Computed values

vdW-DF2 gives CaSn2 (P-3m1) a bulk elastic modulus of 31 GPa. PBEsol predicts that Cd$_{2}$Zn$_{4}$S$_{3}$Se$_{3}$ (P3m1, no. 156) has a bulk elastic modulus of 64 GPa. HSEsol gives LiCuGa$_{2}$Se$_{2}$S$_{2}$ (C2, no. 5) a bulk elastic modulus of 62 GPa. PET-MAD-S 1.6 (machine-learned potential) gives Mo2W3N5 (P-6m2) a bulk elastic modulus of 317 GPa. PET-OMAD-S (machine-learned potential) gives CaScSb (P4/nmm, no. 129) a bulk elastic modulus of 49 GPa. PBEsol gives Ti2CoRuPt2Al2 (C222) a bulk elastic modulus of 211 GPa. SevenNet-0 (machine-learned potential) gives LiYPdPb (F-43m, no. 216) a bulk elastic modulus of 75 GPa. PBEsol predicts that Pt2AuZn3 (P4/mmm) has a bulk elastic modulus of 175 GPa. SevenNet-l3i5 (machine-learned potential) predicts that Fe4RuIrAl6 (I4/mmm) has a bulk elastic modulus of 214 GPa. Experimentally, Mg2GeO4 (Pnma) has a bulk modulus of 120 GPa (Brillouin spectroscopy). SevenNet-0 (machine-learned potential) predicts that Mg2GeO4 (I-42d) has a bulk elastic modulus of 91 GPa. PET-MAD-S 1.6 (machine-learned potential) gives HfAgZn (P4/nmm, no. 129) a bulk elastic modulus of 94 GPa. PBEsol gives LuHfN (P-6m2, no. 187) a bulk elastic modulus of 131 GPa.